First-principles data

Ir$_{2}$InGa (space group P4/mmm) was studied in HSE12s, where its electronic density of states near the Fermi level (within about 0.2 eV) equals 0.255 states/eV per atom and its mean carrier speed at the Fermi energy equals 9.153 10⁵ m/s.
WMo$_{5}$Al$_{2}$ (space group P$\bar{4}$m2) was studied in SevenNet-0 (machine-learned potential), where its lowest zone-center optical phonon frequency (negative if imaginary) equals 112.7 1/cm.
Within GGA-PBEsol, Fe$_{5}$SiAs (space group P4/mmm) (remark: without LO-TO splitting) is found to have a top zone-centre optical mode of 339 1/cm.
Within r²SCAN, HgZnSe$_{2}$ (space group Pmc2$_{1}$) (lattice fixed to that of HgCdSe$_{2}$) is found to have a calculated bandgap of 0.15 eV.
Within r²SCAN+rVV10, Ni$_{3}$N (space group P6$_{3}$22) (+1.2% (10$\bar{1}$0) biaxial strain) is found to have an electronic density of states near the Fermi level (within about 0.2 eV) of 0.566 states/eV per atom, an energy relative to the unstrained structure of 2.652 meV/atom and a half-trace of the in-plane stress tensor (compression negative) of 3.608 GPa.
When LuTaO4 (M'-type fergusonite, P2/a, P2/c) is measured, the static permittivity is 16.2 (ceramic, 300 K, infrared reflectivity fit). M-type LuTaO$_{4}$ (space group C2/c) was studied in r²SCAN, where its ε$_{s}$ equals 19.2.
Mg7ZnSi4 (space group P-43m) was studied in GGA-PBEsol, where its polycrystalline P-wave velocity equals 6.864 km s⁻¹, its shear sound speed (polycrystalline) equals 4.119 km s⁻¹ and its θ$_{D}$^el equals 496.0 K.
Within LDA, CuHfN$_{2}$ (space group P3m1) is found to have a formation enthalpy of -0.93 eV/atom.
W$_{2}$SnSeS$_{4}$Te (space group Cm) was studied in r²SCAN+rVV10, where its mass per unit volume equals 6.867 g/cm³, its nearest-neighbor distance averaged over all atoms equals 2.488 Å, its a equals 17.14 Å, its cell length b equals 3.361 Å, its c-axis lattice parameter equals 7.264 Å and its cell angle beta (conventional cell) equals 108.3 °.
Within rMS-RPBEl, Ga$_{3}$SbS$_{3}$ (space group Cm) is found to have a calculated bandgap of 0.29 eV.
HgCu$_{2}$Bi (space group Pmmn) was studied in PET-OMat-S (machine-learned potential), where its cell volume per atom equals 20.4 Å³/atom.
Within LAK, Ti$_{4}$AuC$_{2}$Sb (space group P$\bar{6}$m2) (remark: doubtful: it includes the strain energy of another functional's geometry) is found to have a formation enthalpy of -0.66 eV/atom.
Within OFR2, Mn$_{2}$Ge (space group P6$_{3}$/mmc) is found to have a cell volume per atom of 12.4 Å³/atom.
Within LDA+U, Zn$_{4}$SeTe$_{3}$ (space group Pmm2) is found to have a calculated bandgap of 1.26 eV.
Within HSE, Cd$_{2}$HgZnS$_{4}$ (space group R3m) (+3% [1$\bar{1}$00] uniaxial strain) (remark: without LO-TO splitting) is found to have a top zone-centre optical mode of 320 1/cm.
TiWSSe$_{3}$ (space group P3m1) was studied in rVV10, where its electronic density of states near the Fermi level (within about 0.2 eV) equals 0.392 states/eV per atom.